DFT results

Within MACE-MPA-0 (machine-learned potential), YScN₂ (P4/mmm) is found to have a C44 of 149.0 GPa. Within GGA-PBE, NbAs (niobium arsenide) (I4₁md) (lattice parameters set to NbP values) (remark: doubtful) is found to have a C44 of 68.88 GPa, a Voigt-Reuss-Hill Poisson ratio ν_VRH of 0.338, a longitudinal sound velocity v_l (polycrystalline) of 6.481 km s⁻¹, a polycrystalline shear wave velocity of 3.204 km s⁻¹ and a θ_D from the mean sound velocity of 424.8 K. In the lab, unstrained NbAs (Weyl semimetal phase, I41md) shows a Debye temperature of 450 K (single crystal, calorimetric, thermal relaxation calorimetry). GaNb2AsS4 (P-3m1) was studied in PET-OMat-S (machine-learned potential), where its C44 equals 0.88 GPa and its Voigt-Reuss-Hill Poisson ratio ν_VRH equals 0.400. Within SevenNet-l3i5 (machine-learned potential), Sr₂Fe₂O₅ (P4/mmm) is found to have a C44 of 38.50 GPa. Within PET-OMAD-S (machine-learned potential), ordered InP₀.₅As₀.₅ (P3m1) is found to have a C44 of 23.57 GPa, a Voigt-Reuss-Hill Poisson ratio ν_VRH of 0.301, an empirical Vickers hardness estimate of 4.075 GPa, a longitudinal sound velocity v_l (polycrystalline) of 4.271 km s⁻¹, a polycrystalline shear wave velocity of 2.278 km s⁻¹ and a θ_D from the mean sound velocity of 253.2 K. Within PET-OMat-S (machine-learned potential), CdMgSSe (P3m1) is found to have a C44 of 15.05 GPa, a Voigt-Reuss-Hill Poisson ratio ν_VRH of 0.343, a longitudinal sound velocity v_l (polycrystalline) of 4.245 km s⁻¹, a polycrystalline shear wave velocity of 2.075 km s⁻¹ and a θ_D from the mean sound velocity of 233.1 K. ScBi₂SbS₆ (R3m) was studied in PET-OMAD-S+D3(BJ) (machine-learned potential), where its C44 equals 27.19 GPa. Ge3Hf3N8 (P-6) was studied in MACE-MPA-0 (machine-learned potential), where its C44 equals 22.99 GPa, its Voigt-Reuss-Hill Poisson ratio ν_VRH equals 0.388, its longitudinal sound velocity v_l (polycrystalline) equals 4.350 km s⁻¹, its polycrystalline shear wave velocity equals 1.861 km s⁻¹ and its θ_D from the mean sound velocity equals 255.0 K. NaCaP (P6̄2m) was studied in PET-OMAD-S+D3(BJ) (machine-learned potential), where its C44 equals 39.38 GPa, its Voigt-Reuss-Hill Poisson ratio ν_VRH equals 0.199, its longitudinal sound velocity v_l (polycrystalline) equals 6.275 km s⁻¹, its polycrystalline shear wave velocity equals 3.847 km s⁻¹ and its θ_D from the mean sound velocity equals 458.3 K. Within EAM (force field), Fe₅Ni₃Pt₂ (R3̄m) is found to have a C44 of 51.85 GPa. WC-type tantalum carbide was studied in PET-OMat-S (machine-learned potential), where its C44 equals 77.53 GPa, its Voigt-Reuss-Hill Poisson ratio ν_VRH equals 0.299, its longitudinal sound velocity v_l (polycrystalline) equals 5.663 km s⁻¹, its polycrystalline shear wave velocity equals 3.030 km s⁻¹ and its θ_D from the mean sound velocity equals 445.0 K. When TaC (Fm-3m) is measured, the Poisson's ratio is 0.24 (298 K) and the Debye temperature is 573 K (from elastic constants, per gram-atom basis, average or preferred value). Sr₂ZrRuO₆ (P4/mmm) was studied in SevenNet-l3i5 (machine-learned potential), where its C44 equals 60.46 GPa. Ge₇C (P3m1) was studied in PET-OMAD-S (machine-learned potential), where its C44 equals 39.63 GPa. Within MACE-MPA-0 (machine-learned potential), Ga₂AlP₃ (I4̄m2) is found to have a C44 of 54.88 GPa, a Voigt-Reuss-Hill Poisson ratio ν_VRH of 0.287, an empirical Vickers hardness estimate of 6.398 GPa, a longitudinal sound velocity v_l (polycrystalline) of 6.420 km s⁻¹, a polycrystalline shear wave velocity of 3.507 km s⁻¹ and a θ_D from the mean sound velocity of 423.2 K. PbRuO₂S (P4/mmm) was studied in MACE-MPA-0 (machine-learned potential), where its C44 equals 14.85 GPa and its Voigt-Reuss-Hill Poisson ratio ν_VRH equals 0.399. LiMg₂Cd₃O₈ (R3m) was studied in SevenNet-0 (machine-learned potential), where its C44 equals 21.86 GPa, its Voigt-Reuss-Hill Poisson ratio ν_VRH equals 0.363, its longitudinal sound velocity v_l (polycrystalline) equals 4.896 km s⁻¹, its polycrystalline shear wave velocity equals 2.270 km s⁻¹ and its θ_D from the mean sound velocity equals 322.5 K. Within SevenNet-l3i5 (machine-learned potential), Cu2AlGaO4 (P-3m1) is found to have a C44 of 32.46 GPa, a Voigt-Reuss-Hill Poisson ratio ν_VRH of 0.327, a longitudinal sound velocity v_l (polycrystalline) of 6.707 km s⁻¹, a polycrystalline shear wave velocity of 3.399 km s⁻¹ and a θ_D from the mean sound velocity of 513.6 K. La₂BiAlO₆ (R3̄) was studied in SevenNet-l3i5 (machine-learned potential), where its C44 equals 32.71 GPa, its Voigt-Reuss-Hill Poisson ratio ν_VRH equals 0.334, its longitudinal sound velocity v_l (polycrystalline) equals 4.822 km s⁻¹, its polycrystalline shear wave velocity equals 2.408 km s⁻¹ and its θ_D from the mean sound velocity equals 332.8 K. Within WC, rock-salt titanium nitride (Fm3̄m) is found to have a C44 of 169.6 GPa, a Voigt-Reuss-Hill Poisson ratio ν_VRH of 0.226, a longitudinal sound velocity v_l (polycrystalline) of 10.14 km s⁻¹, a polycrystalline shear wave velocity of 6.033 km s⁻¹ and a θ_D from the mean sound velocity of 941.8 K. Experiment gives it a C44 of 163 GPa (cubic), a Poisson's ratio of 0.25, a longitudinal speed of sound of 9.4 km/s (Brillouin scattering), a transverse speed of sound of 5.72 km/s (Brillouin scattering) and a Debye temperature of 636 K (B1, calorimetric, computed per mole of metal atoms only, low-temperature specific heat). CoNi₃ (R3̄m) was studied in MEAM (force field), where its C44 equals 81.26 GPa, its Voigt-Reuss-Hill Poisson ratio ν_VRH equals 0.302, its longitudinal sound velocity v_l (polycrystalline) equals 6.067 km s⁻¹, its polycrystalline shear wave velocity equals 3.231 km s⁻¹ and its θ_D from the mean sound velocity equals 483.9 K. rhombohedral antimony triselenide (R3̄m) was studied in PBE+D3(BJ), where its C44 equals 31.18 GPa and its Voigt-Reuss-Hill Poisson ratio ν_VRH equals 0.235. face-centered cubic titanium was studied in AM05, where its C44 equals 63.22 GPa, its polarization-averaged intraband plasma energy equals 5.998 eV, its (ρλ)_avg over directions equals 5.303 10⁻¹⁶ Ω m², its Voigt-Reuss-Hill Poisson ratio ν_VRH equals 0.368, its longitudinal sound velocity v_l (polycrystalline) equals 5.878 km s⁻¹ and its polycrystalline shear wave velocity equals 2.688 km s⁻¹. Experiment gives Ti (P63/mmc) a plasma energy of 2.52 eV (Drude fit by eye to infrared optical constants), a Poisson's ratio of 0.34 (>99% pure), a longitudinal speed of sound of 6.05 km/s (iodide titanium crystal bar) and a transverse speed of sound of 3182 m/s, or 3.182 km/s (293 K). Within GGA-PBE, NbC (niobium monocarbide) (Fm3̄m) (lattice parameters set to HfC values) is found to have a C44 of 144.3 GPa, a Voigt-Reuss-Hill Poisson ratio ν_VRH of 0.183, a longitudinal sound velocity v_l (polycrystalline) of 7.414 km s⁻¹, a polycrystalline shear wave velocity of 4.618 km s⁻¹ and a θ_D from the mean sound velocity of 651.3 K. In the lab, unstrained NbC (Fm-3m) shows a Debye temperature of 790 K (calorimetric, T³ term of the low-temperature heat capacity). In the lab, unstrained NbC (fcc, Fm-3m) shows a Poisson's ratio of 0.21. In the lab, unstrained NbC (rock salt, Fm-3m) shows a C44 of 150 GPa (single crystal). Within GGA-PBEsol, GaAlNP (P3m1) (remark: doubtful) is found to have a C44 of 41.04 GPa, a Voigt-Reuss-Hill Poisson ratio ν_VRH of 0.322, an empirical Vickers hardness estimate of 6.752 GPa, a longitudinal sound velocity v_l (polycrystalline) of 6.697 km s⁻¹, a polycrystalline shear wave velocity of 3.434 km s⁻¹ and a θ_D from the mean sound velocity of 459.2 K. Within GGA-PBEsol, Rh (rhodium metal) (Fm3̄m) is found to have a C44 of 213.1 GPa, a Voigt-Reuss-Hill Poisson ratio ν_VRH of 0.253, a longitudinal sound velocity v_l (polycrystalline) of 6.476 km s⁻¹, a polycrystalline shear wave velocity of 3.726 km s⁻¹ and a θ_D from the mean sound velocity of 517.4 K. In the lab, it shows a C44 of 184 GPa (single crystal), a Poisson's ratio of 0.26 (fcc), a longitudinal speed of sound of 6190 m/s, a transverse speed of sound of 3470 m/s and a Debye temperature of 512 K (compiled low-temperature limit). CoCl₂ (cobalt(II) chloride) (I4̄2d) was studied in MACE-MPA-0 (machine-learned potential) (remark: not the ground state), where its C44 equals 5.29 GPa, its Voigt-Reuss-Hill Poisson ratio ν_VRH equals 0.238, its longitudinal sound velocity v_l (polycrystalline) equals 2.252 km s⁻¹, its polycrystalline shear wave velocity equals 1.321 km s⁻¹ and its θ_D from the mean sound velocity equals 142.4 K. IrPtNiAl₃ (P4mm) was studied in PET-OMat-S (machine-learned potential), where its C44 equals 99.04 GPa, its Voigt-Reuss-Hill Poisson ratio ν_VRH equals 0.337, its longitudinal sound velocity v_l (polycrystalline) equals 5.072 km s⁻¹, its polycrystalline shear wave velocity equals 2.517 km s⁻¹ and its θ_D from the mean sound velocity equals 353.1 K. Ni2CoPd (P4/mmm) was studied in PET-OMat-S (machine-learned potential), where its C44 equals 109.3 GPa, its Voigt-Reuss-Hill Poisson ratio ν_VRH equals 0.308, its longitudinal sound velocity v_l (polycrystalline) equals 5.533 km s⁻¹, its polycrystalline shear wave velocity equals 2.913 km s⁻¹ and its θ_D from the mean sound velocity equals 423.6 K. Ru₂CoNiSi₈ (R3m) was studied in SevenNet-l3i5 (machine-learned potential), where its C44 equals 50.58 GPa, its Voigt-Reuss-Hill Poisson ratio ν_VRH equals 0.428, its longitudinal sound velocity v_l (polycrystalline) equals 5.977 km s⁻¹, its polycrystalline shear wave velocity equals 2.118 km s⁻¹ and its θ_D from the mean sound velocity equals 297.8 K. HfPtSi (F4̄3m) was studied in GGA-PBE, where its C44 equals 80.82 GPa, its Voigt-Reuss-Hill Poisson ratio ν_VRH equals 0.322, its longitudinal sound velocity v_l (polycrystalline) equals 4.615 km s⁻¹, its polycrystalline shear wave velocity equals 2.364 km s⁻¹ and its θ_D from the mean sound velocity equals 296.1 K. fcc palladium was studied in GGA-PBE, where its C44 equals 65.37 GPa, its Voigt-Reuss-Hill Poisson ratio ν_VRH equals 0.381, its longitudinal sound velocity v_l (polycrystalline) equals 4.474 km s⁻¹, its polycrystalline shear wave velocity equals 1.962 km s⁻¹ and its θ_D from the mean sound velocity equals 265.4 K. As measured, Pd (Fm-3m) has a C44 of 71.7 GPa (at room temperature, on a single crystal), a Poisson's ratio of 0.39 (296 K, annealed), a longitudinal speed of sound of 4372 m/s (polycrystal, 293 K), a transverse speed of sound of 1900 m/s (fcc) and a Debye temperature of 274 K (fcc). Within PET-OMat-S (machine-learned potential), Pb₃Si₃CGe₅ (P3m1) is found to have a C44 of 26.33 GPa.